DFT results

1. Mg2SnGeO6 (R3), +2% uniaxial strain along [11-20]: DFT-PBE theoretical Eg^dir 3.039 eV
2. ordered Ga0.75Al0.25N (P-43m, no. 215), +3% biaxial strain in the (110) plane: GFN1-xTB (tight binding) strain energy per atom 13.46 meV atom⁻¹, average in-plane normal stress (+ tensile, − compressive) 5.391 GPa
3. Ge2SiN4 (R3m), +3% biaxial strain in the (11-20) plane: DFT-PBEsol electron band mass 0.39 m_e
4. ordered W0.5Mo0.5S2, isolated sheet, +2% biaxial strain in its plane: Stillinger-Weber (force field) strain energy per atom 9.691 meV atom⁻¹, mean in-plane 2D stress (positive = tensile) 2.620 N/m
5. hexagonal BN, +3% uniaxial strain along [0001], other dimensions held: GLLB-SC theoretical Eg^dir 6.588 eV [experiment: BN (hexagonal (layered), P63/mmc): smallest direct gap 6.42 eV (film, 300 K, photocurrent excitation spectroscopy)]
6. Ga3As2Bi (I-4m2), on the lattice of Ga3As2Sb: DFT-r2SCAN elastic stiffness constant C44 45.82 GPa, Hill-averaged Poisson ratio 0.272, vL (polycrystal) 4.333 km s⁻¹, shear sound speed (polycrystalline) 2.424 km s⁻¹, elastic Debye temperature θD 275.8 K
7. ordered Sn0.1875Si0.3125Ge0.5 (Cm, no. 8), Cm order with 46% unlike pairs: PET-OMat-S (machine-learned potential) atomic volume 25 A^3/atom
8. Ti3VSi4 (Pmmm), -1.5% biaxial strain in the (010) plane: DFT-PBE longest V–X distance (X = first-shell neighbor) 2.839 Å, out-of-plane strain normal to (010) 1.679 %
9. TiSiC2 (P6_3mc, no. 186): DFT (LDA) theoretical Eg^dir 1.145 eV
10. beta-Zn2V2O7 (C2/m), -2.4% uniaxial strain along [100]: DFT-r2SCAN (remark: doubtful) directionally averaged hole effective mass (harmonic mean) 2.752 m_e
11. Bi5Hf3La (P-62m, no. 189): PET-OMat-S (machine-learned potential) elastic stiffness constant C11 42.32 GPa, elastic stiffness constant C12 48.45 GPa, elastic stiffness constant C13 31.02 GPa, elastic stiffness constant C33 40.22 GPa, elastic stiffness constant C44 9.79 GPa
12. chalcopyrite InCuSe2 (I-42d, no. 122), -1% biaxial strain in the (001) plane: DFT-PBE out-of-plane strain normal to (001) 1.270 %
13. BaMg2P2 (P-3m1), +1.5% biaxial strain in the (0001) plane: DFT-PBEsol directionally averaged hole effective mass (harmonic mean) 0.351 m_e, strain energy per atom 3.779 meV atom⁻¹, average in-plane normal stress (+ tensile, − compressive) 1.645 GPa
14. Al3PAs2 (I-4m2): HSE06@PBE theoretical Eg^dir 2.537 eV
15. Ti3SrBa2O9 (Cmmm, no. 65), -1.2% uniaxial strain along [100]: rigid-ion Morse (force field) strain energy per atom 1.396 meV atom⁻¹, uniaxial stress (+ tensile, − compressive) -2.999 GPa
16. GeSiO4 (Cmmm), -2% uniaxial strain along [100]: PET-OMat-S+D3(BJ) (machine-learned potential) strain energy per atom 5.365 meV atom⁻¹, uniaxial stress (+ tensile, − compressive) -10.12 GPa